MgSn₃O₄ in P4mm
functional: HSE06@PBE
calculated smallest direct gap: 2.477 eV

CdZnSe₂ in P3m1
functional: GLLB-SC
calculated smallest direct gap: 1.611 eV
experimental value: CdZnSe2 (alloy, F-43m): band gap = 2.1 eV (experimental value quoted from Adachi's 2009 compilation)

GaN
functional: GW (G0W0 from PBEsol)
calculated smallest direct gap: 3.128 eV
experimental value: band gap = 3.39 eV (wurtzite, 298 K)

Ca2AsCl in P3m1, +1.5% biaxial strain in the (0001) plane
functional: GW (G0W0 from PBE)
calculated smallest direct gap: 2.672 eV

SnO₂ in P3₂21
functional: HSE03
calculated smallest direct gap: 3.154 eV
experimental value: SnO2 (rutile, P42/mnm): band gap = 3.8 eV (powder, UV-vis-NIR diffuse reflectance)

wurtzite BAs in P63mc
functional: WC
calculated smallest direct gap: 2.116 eV
experimental value: BAs (zinc blende, F-43m): smallest direct gap = 4.12 eV (300 K, spectroscopic ellipsometry)

Cu2HOI in Pnma, at 8 GPa
functional: HSE06 hybrid DFT
calculated smallest direct gap: 2.217 eV

Pb₂SbNbO₆ in Pmm2
functional: HSE06@PBE
calculated smallest direct gap: 2.053 eV

Ge₂Sb₂S₅ in P-3m1
functional: rev-vdW-DF2
calculated smallest direct gap: 0.379 eV

In₄TeSeS₂ in P3m1, +3% biaxial strain parallel to (0001)
functional: HSE03
remark: doubtful: the step to a band edge, which was taken from another method's bands, may not hold here
calculated smallest direct gap: 0.282 eV

Ge₅Si₁₁ in Pm, +2% biaxial (010) strain at constant perpendicular cell length
functional: r2SCAN0
calculated smallest direct gap: 1.865 eV

YSc₂In₂N₅ in R-3m
functional: DFT (PBE)
calculated smallest direct gap: 1.827 eV

Pb₂ScTaO₆ in P4/mmm
functional: r2SCAN meta-GGA
calculated smallest direct gap: 2.450 eV

Pb₄SSeTe₂ in Pmm2, -1.6% biaxial strain parallel to (001)
functional: HSE06 hybrid DFT
calculated smallest direct gap: 0.793 eV

CsInSeTe in Pmm2, in the CsBiSeTe lattice
functional: PBE0
calculated smallest direct gap: 1.582 eV

AlBN2 in P3m1
functional: HSE06 hybrid DFT
calculated smallest direct gap: 6.504 eV